Calculated properties

| compound | space group | system | theory | remark | result | measured |
|---|---|---|---|---|---|---|
| KNbO3 | Pm-3m | at 4 GPa | DFT-PBEsol | - | volume per atom 12.4 A^3/atom | KNbO3 (P4mm) at ambient pressure: volume 12.98 Å³/atom (diffraction) |
| KMg4PAs2 | P4/mmm, No. 123 | at 2 GPa | DFT-HSE06 | - | calculated E_g (direct) 1.769 eV; directional harmonic mean hole mass ⟨1/m_h*⟩⁻¹ 0.568 m0 | - |
| Li2TeF6 | P-31m, No. 162 | P-31m order with 33% unlike pairs | DFT-HSE06 | - | D_calc 4.143 g/cm^3; c 6.722 Å | - |
| La6GeTe3S2 | C2/m, No. 12 | -1.2% uniaxial strain along [010] | DFT-PBEsol | - | density of states within about 0.4 eV of the Fermi energy 0.475 states/eV per atom; E(ε) − E(0) 0.849 meV/atom; σ (uniaxial, tension positive) -0.793 GPa | - |
| In3S4 | C2/m, No. 12 | - | DFT-r2SCAN | - | a-axis length 14.04 Å; lattice parameter b 3.833 Å; c 6.550 Å; D_calc 4.844 g/cm^3; avg. NN distance r_NN 2.599 Å; conventional unit cell angle β 113.2 deg | - |
| Ca4PtAg | C2/c, No. 15 | +1.6% biaxial strain in the (001) plane | DFT-r2SCAN | - | density of states within about 0.4 eV of the Fermi energy 0.608 states/eV per atom; E(ε) − E(0) 2.554 meV/atom; mean biaxial stress (tension positive) 0.877 GPa | - |
| RbNaAg2Te2 | P-3m1 | - | DFT-HSE06 | - | calculated E_g (direct) 1.270 eV | - |
| Pd3Ni2AgIn2 | R3m, No. 160 | - | PBEsol+DMFT | - | max. long-lived d moment (PM state) 0.488 μB; maximum equal-time d-shell moment 1.026 μB; quasiparticle mass enhancement 2.278 | - |
| Pd5Cu | P4/mmm | - | SCAN | - | density of states within about 0.2 eV of the Fermi energy 1.630 states/eV per atom | - |
| Sc4Sb2PS | P4/mmm | - | DFT-HSE06 | - | density of states within about 0.2 eV of the Fermi energy 0.229 states/eV per atom; polycrystalline shear modulus in the Voigt-Reuss-Hill approximation 54.69 GPa; VRH Young's modulus 135.0 GPa; C11 194.3 GPa; C12 28.40 GPa; C13 30.82 GPa | - |
| Rb2LiGaF6 | Fm-3m, No. 225 | on the lattice of K2LiGaF6 | DFT-PBEsol | - | avg. NN distance r_NN 2.102 Å; mean distance between the rubidium site and the 12 closest atoms 2.809 Å | - |
| LaRuAl | C2/m | - | MACE-MPA-0 (machine-learned potential) | - | K_0 49 GPa | - |
| CoAu2Sn2 | P3m1, No. 156 | - | DFT-PBEsol | - | K_0 114 GPa | - |
| Mn2Co5Pt | P4mm | - | DFT-r2SCAN | doubtful: it relaxed to a cell whose proportions differ from the given one's by over 8% | E_form -0.18 eV/atom | - |
| C3H5N3O8 | Cmc2_1, No. 36 | - | rVV10 | - | volume per atom 10.0 A^3/atom | volume 10.48 Å³/atom (293 K, diffraction) |
| YRu2Zn3 | P6/mmm, No. 191 | - | PET-OMAD-S (machine-learned potential) | without LO-TO splitting | highest optical phonon frequency at Γ 286 cm-1 | - |
| Ge4STe3 | R3m, No. 160 | -0.5% biaxial strain in the (0001) plane | DFT-HSE06 | - | volume per atom 26.3 A^3/atom | - |
| BaNi2Ge | P63/mmc | - | SevenNet-l3i5 (machine-learned potential) | - | E_form -0.42 eV/atom | - |
| ScV2B6 | P6/mmm | - | SevenNet-l3i5 (machine-learned potential) | - | K_0 256 GPa | - |
| MnGa2Al6 | P-62m, No. 189 | -1% uniaxial strain along [0001] | MACE-MPA-0 (machine-learned potential) | - | E(ε) − E(0) 0.223 meV/atom; σ (uniaxial, tension positive) -0.472 GPa | - |
| Pd2AgCu2In | P-6m2 | - | DFT-r2SCAN | - | E_form -0.14 eV/atom | - |
| Hf5Cd4Al | P4/mmm, No. 123 | +1.5% biaxial strain in the (001) plane | DFT-r2SCAN | - | a-axis length 3.076 Å; c 21.65 Å; D_calc 11.10 g/cm^3; avg. NN distance r_NN 3.032 Å; distance from aluminum to the closest atom in its first coordination shell 2.928 Å; largest Al–ligand distance in the first coordination shell 3.076 Å | - |
| Ca2RuPdZn | Imm2 | - | DFT-r2SCAN | - | density of states within about 0.2 eV of the Fermi energy 0.520 states/eV per atom | - |
| Na3Mn2BiO6 | C2 | +1.5% biaxial strain in the (001) plane | DFT-PBEsol | - | largest local spin magnetic moment μ_spin 3.475 μB; E(ε) − E(0) 3.531 meV/atom; mean biaxial stress (tension positive) 3.329 GPa | - |
| GeH3F | P21/c | - | HSE06+D3 | - | volume per atom 13.7 A^3/atom | - |
| LaMn2Si2N | Cmmm, No. 65 | +1% uniaxial strain along [100], other dimensions held | DFT-r2SCAN | - | calculated band gap E_g 0.00 eV | - |
| Ba2Cr4As4N | Pmmm, No. 47 | spins alternating (100) planes | DFT-HSE06 | - | net spin moment 0.08 μ_B/atom | - |
| Sn4Ta4TeSe3 | I4mm, No. 107 | - | r2SCAN+D3(BJ) | - | a-axis length 5.346 Å; c 19.36 Å; D_calc 9.383 g/cm^3; avg. NN distance r_NN 2.779 Å; distance from tantalum to the closest atom in its first coordination shell 2.695 Å; largest Ta–ligand distance in the first coordination shell 3.216 Å | - |
| ZnHfO3 | R-3, No. 148 | - | DFT-PBEsol | - | calculated band gap E_g 3.91 eV | - |
| Ti5W | Amm2 | - | MS-PBEl | - | density of states within about 0.2 eV of the Fermi energy 1.376 states/eV per atom | - |
| Sc2CoGa | P4/mmm, No. 123 | - | DFT (LDA) | - | volume per atom 15.8 A^3/atom | - |
| CaLaFe4Si4 | P4/mmm, No. 123 | on the lattice of CaLaFe4Ge4 | DFT-HSE06 | - | calculated band gap E_g 0.00 eV | - |